Simulation summary

Task: estimate the PET-OMat-S (machine-learned potential) result for LiBiHfTiO6 in F-43m, no. 216 (under 9 GPa pressure).
Answer: average volume per atom 12 Å^3/atom

Q: What does DFT (LDA) give for Ta2SbVO10 in Pm, no. 6 (under 5 GPa pressure)?
A: The average volume per atom is 11 Å^3/atom.

Measurements on Zn3P2 (P42/nmc) at ambient pressure find a volume of 18.59 Å³/atom (diffraction).
Task: estimate the PET-OMAD-S (machine-learned potential) result for Zn3P2 in Pn-3m, no. 224 (under 12 GPa pressure).
Answer: average volume per atom 16 Å^3/atom

Task: estimate the SevenNet-l3i5 (machine-learned potential) result for CoPtPdZn in Pmm2 (+1% biaxial strain in the (100) plane).
Answer: average volume per atom 14 Å^3/atom

Task: estimate the revPBE+D3(BJ) result for Al2PAs in R-3m, no. 166.
Answer: average volume per atom 16 Å^3/atom

Experiment gives V4Zn5 (I4/mmm) a volume of 14.22 Å³/atom (diffraction).
Q: What does MACE-MPA-0 (machine-learned potential) give for V4Zn5 in I4/mmm, no. 139?
A: The average volume per atom is 14 Å^3/atom.

Q: What does PET-OMAD-S (machine-learned potential) give for CdZn5SeTe5 in P3m1, no. 156 (+1.6% (11-20) biaxial strain)?
A: The average volume per atom is 29 Å^3/atom.

Measurements on Ni (Fm-3m) find a volume of 10.94 Å³/atom (293 K, diffraction).
Task: estimate the DFT-PBE result for Ni.
Answer: average volume per atom 11 Å^3/atom

As measured, ZnCl2 (P21/c) has a volume of 25.33 Å³/atom (diffraction).
Q: What does PET-OMAD-S+D3(BJ) (machine-learned potential) give for ZnCl2 in R-3m, no. 166?
A: The average volume per atom is 20 Å^3/atom.

Task: estimate the DFT (LDA) result for Ag2PbGeO4 in P-3m1, no. 164.
Answer: average volume per atom 15 Å^3/atom

Experiment gives YVO3 (Pnma) a volume of 11.14 Å³/atom (diffraction).
Task: estimate the DFT-PBE result for YVO3 in Pm-3m, no. 221 (remark: not the ground state).
Answer: average volume per atom 11 Å^3/atom

Task: estimate the PET-OMAD-S (machine-learned potential) result for MgZn3O4 in Cm, no. 8.
Answer: average volume per atom 12 Å^3/atom